Computed values

crystal & space group & system & experiment & method & remark & highest zone-center phonon frequency [cm-1] \\
\hline
NaCl-type zirconium monosulfide & - & - & - & MACE-MPA-0 (machine-learned potential) & without LO-TO splitting & 227 \\
Ga1 In1 P1 Sb1 & No. 156 & -1.2% isotropic strain within the (0001) plane & - & PBE & without LO-TO splitting & 315 \\
As1 Ga2 In1 Sb2 & No. 44 & constrained to the InAl2Sb2As lattice & - & PBEsol & without LO-TO splitting & 244 \\
Ca2 Hf1 O6 Sn1 & No. 25 & - & - & MACE-MPA-0 (machine-learned potential) & without LO-TO splitting & 770 \\
Cd5 Mg3 Se2 Te6 & No. 160 & - & - & PET-OMat-S (machine-learned potential) & without LO-TO splitting & 263 \\
Ga2PAs & Pmn21 & +2% biaxial strain in the (001) plane & - & PBEsol & without LO-TO splitting & 353 \\
As1 In3 P2 & No. 44 & - & - & PET-OMat-S (machine-learned potential) & without LO-TO splitting & 309 \\
Al1 As2 Bi2 Ga1 In2 & No. 25 & - & - & LDA & without LO-TO splitting & 310 \\
Ga1 In3 & No. 65 & - & - & WC & without LO-TO splitting & 126 \\
Rh & P63/mmc & - & - & r²SCAN & without LO-TO splitting & 245 \\
Al1 As4 Ga1 In2 & No. 111 & uniaxially strained by -0.8% along [001] & - & SevenNet-l3i5 (machine-learned potential) & without LO-TO splitting & 310 \\
Bi5SbTe6 & P3m1 & - & - & GFN1-xTB (tight binding) & without LO-TO splitting & 196 \\
rock-salt NaBr & Fm-3m & - & NaBr (Fm-3m): highest zone-centre phonon = 135 cm⁻¹ (film, far-infrared transmission) & PBEsol & without LO-TO splitting & 137 \\
CuPt-ordered In2PAs & R3m & -0.5% uniaxial strain along [0001] & - & PET-MAD-S 1.6+D3(BJ) (machine-learned potential) & without LO-TO splitting & 306 \\
zinc-blende cadmium sulphide & No. 216 & external pressure of 8 GPa & CdS (F-43m): highest zone-centre phonon = 246 cm⁻¹ (film, 4.1 nm, 100 K, in situ resonant Raman) & PBEsol & without LO-TO splitting & 280 \\
Al1 Cd3 & No. 123 & - & - & PET-OMAD-S (machine-learned potential) & without LO-TO splitting & 210 \\